DFT results

[r2SCAN] trigonal BaMgMo₂O₈ (space group P3̄m1, No. 164): average volume per atom = 16.8 Å³/atom
[r2SCAN+U] alpha-manganese molybdate (space group C2/m, No. 12): average volume per atom = 14.4 Å³/atom; vs experimental value: volume 14.23 Å³/atom (diffraction)